Hg5S3Se2 [R3m]
functional: Stillinger-Weber (force field)
elastic constant C44: 19.63 GPa
ν_VRH: 0.341
longitudinal wave velocity of the polycrystalline aggregate: 3.370 km s⁻¹
vt (polycrystal): 1.657 km s⁻¹
Debye characteristic temperature from elastic data: 186.3 K

NaCl-type ZnTe
functional: PBE
elastic constant C44: 16.35 GPa
ν_VRH: 0.337
longitudinal wave velocity of the polycrystalline aggregate: 3.522 km s⁻¹
vt (polycrystal): 1.746 km s⁻¹
Debye characteristic temperature from elastic data: 202.5 K
measured: ZnTe (F-43m): Poisson's ratio = 0.3 (isotropic average of measured elastic constants), longitudinal speed of sound = 3.8 km/s (298 K), Debye temperature = 222 K

LuTlPI [R3m]
functional: PET-OMat-S+D3(BJ) (machine-learned potential)
elastic constant C44: 17.40 GPa
ν_VRH: 0.200

NbMoSi [P-62m]
functional: PET-OMat-S (machine-learned potential)
elastic constant C44: 128.6 GPa
ν_VRH: 0.272
longitudinal wave velocity of the polycrystalline aggregate: 6.816 km s⁻¹
vt (polycrystal): 3.815 km s⁻¹
Debye characteristic temperature from elastic data: 506.1 K

NiCuAl3 [P3m1]
functional: PET-OMat-S (machine-learned potential)
elastic constant C44: 72.95 GPa
ν_VRH: 0.232
longitudinal wave velocity of the polycrystalline aggregate: 6.874 km s⁻¹
vt (polycrystal): 4.063 km s⁻¹
Debye characteristic temperature from elastic data: 552.8 K

Sn3S2Se [P-3m1]
functional: LDA
elastic constant C44: 56.23 GPa
ν_VRH: 0.264
longitudinal wave velocity of the polycrystalline aggregate: 4.417 km s⁻¹
vt (polycrystal): 2.500 km s⁻¹
Debye characteristic temperature from elastic data: 285.1 K

Mg2ZrTiO6 [P4/mmm]
functional: SevenNet-0 (machine-learned potential)
elastic constant C44: 37.04 GPa
ν_VRH: 0.348
longitudinal wave velocity of the polycrystalline aggregate: 8.264 km s⁻¹
vt (polycrystal): 3.986 km s⁻¹
Debye characteristic temperature from elastic data: 571.8 K

GeAl2SnO6 [R3]
functional: MACE-MPA-0 (machine-learned potential)
elastic constant C44: 56.92 GPa
ν_VRH: 0.300
longitudinal wave velocity of the polycrystalline aggregate: 6.714 km s⁻¹
vt (polycrystal): 3.586 km s⁻¹
Debye characteristic temperature from elastic data: 538.7 K